First-principles data

Calculations on ordered Mg$_{0.25}$Zn$_{0.75}$S (C2) with r2SCAN yield a V/N of 17.8 Å3/atom.

Calculations on Mg2MoO4 (P4122) with r²SCAN+U yield a largest local moment of 1.08 μB, a spontaneous magnetization of 0.00 T and an E(lowest non-FM order) − E(FM) of -44 meV per magnetic atom.

Calculations on honeycomb layered Na$_{3}$BiNi$_{2}$O$_{6}$ with r²SCAN+U yield a V/N of 11.3 Å3/atom.

With r2SCAN, we obtain for Ba$_{2}$Ir$_{2}$S$_{5}$ (P2$_{1}$/m) a net magnetic moment μ of 0.00 μB per atom.

With r2SCAN, we obtain for ScCo$_{2}$Sn (P4/mmm) a bulk modulus K of 130 GPa.

Calculations on La$_{2}$NiInO$_{6}$ (P6$_{3}$/mcm) with r²SCAN+U (remark: the magnetic order is undecided) yield a net magnetic moment μ of 0.00 μB per atom.

With r2SCAN, we obtain for Ag2Zn2SiO5 (P63) a theoretical band gap of 0.73 eV.

Calculations on AlSi$_{6}$ (Pmm2) with r2SCAN yield a theoretical band gap of 0.00 eV.

Calculations on NiPtS$_{2}$ (P4/mbm) with r²SCAN+rVV10 yield an enthalpy of formation of -0.40 eV/atom.

With r2SCAN, we obtain for the (130) surface plane of Ca$_{2}$Ni$_{2}$O$_{5}$ (Pbam) a specific surface energy of 1.09 J/m^2.

Calculations on Al$_{3}$BC$_{3}$ (P6$_{3}$/mmc) with derived from diffusion Monte Carlo on cohesion (with LDA's fixed nodes) and from the RPA on formation and cohesion (on r²SCAN's orbitals) yield a RPA underestimate of E$_{coh}$ of 0.36 eV/atom.

With r²SCAN+U, we obtain for Cs4Cu4MgCoAlF24 (P2/m, monoclinic) a net magnetic moment μ of 0.00 μB per atom.

Calculations on Li$_{4}$CoFeS$_{4}$ (P1) (compare: mixture) with RPBE yield a GGA-RPBE energy gap of 0.00 eV.

With r2SCAN, we obtain for ZnInHfN$_{3}$ (R3m) a theoretical direct gap E$_{g}$^dir of 1.75 eV.

With r²SCAN+rVV10, we obtain for HfTiMnNiSi$_{2}$ (P31m) a mass density of 7.77 g/cm³, an energy relative to competing phases of 67 meV atom⁻¹, a cohesion energy of 5.68 eV/atom and a DOS(E$_{F}$) of 0.63 per eV per atom.

Calculations on Zn2GaMoN4 (Pmn21) (double counting: fixed, bands: r2scan, kelvin: 600) with r²SCAN+DMFT at 600 K with a fixed double counting yield a magnetic-ion character at the poorer band edge in DMFT, set to 0 if gapless or if a wide band determines the gap of 0.00 %.

Calculations on BaZnO (Cmcm) with r2SCAN yield a V/N of 19.4 Å3/atom.

Calculations on MgTi$_{2}$Se$_{3}$ (P6$_{3}$/mmc) with r2SCAN yield a shear modulus μ of 46 GPa and a modulus of elasticity of 114 GPa.

With r²SCAN+U+rVV10, we obtain for CuFe$_{2}$O$_{2}$F$_{4}$ (P4$_{2}$/mnm) a bulk modulus K of 157 GPa.

With r2SCAN, we obtain for ZrMo2O6 (Pnnm) a theoretical direct gap E$_{g}$^dir of 0.83 eV.

Calculations on MnCuP (P$\bar{6}$2m) with r2SCAN yield a theoretical band gap of 0.00 eV.

With r2SCAN, we obtain for the (11$\bar{2}$) surface plane of V$_{3}$SnSb$_{2}$ (P2$_{1}$/m) a specific surface energy of 0.73 J/m^2.

With r²SCAN+U, we obtain for KFe$_{3}$Mo$_{2}$O$_{11}$ (P321) a largest local moment of 3.81 μB, a spontaneous magnetization of 0.00 T and an E(lowest non-FM order) − E(FM) of -203 meV per magnetic atom.

Calculations on FePd$_{2}$ZnAs (P4/nmm) with r2SCAN yield a net magnetic moment μ of 0.00 μB per atom.

Calculations on BaAg4O3 (I-4) with r2SCAN yield a theoretical direct gap E$_{g}$^dir of 1.04 eV.

With r2SCAN, we obtain for Ca$_{2}$Sb$_{2}$O$_{7}$ (P2$_{1}$) a V/N of 12.8 Å3/atom. Experimentally, Ca2Sb2O7 (Fd-3m) has a volume of 12.27 Å³/atom (diffraction).

Calculations on Li$_{2}$RuTaO$_{6}$ (Pc) with r2SCAN yield a theoretical band gap of 0.71 eV.

With HSE06, we obtain for Fe3In5O12 (P-6m2) a theoretical band gap of 2.27 eV.

Calculations on Ga3S4 (P3m1) (no spin) with r²SCAN+rVV10 yield a theoretical band gap of 1.74 eV.

With r2SCAN, we obtain for Ti$_{2}$Zn$_{3}$Si (P2/m) a net magnetic moment μ of 0.00 μB per atom.

Calculations on the (001) surface plane of MgFe$_{10}$V$_{6}$O$_{24}$ (C2/m) with r2SCAN yield a specific surface energy of 0.69 J/m^2.

Calculations on Sc$_{2}$Ir$_{2}$B (Imma) with r2SCAN yield a theoretical band gap of 0.00 eV.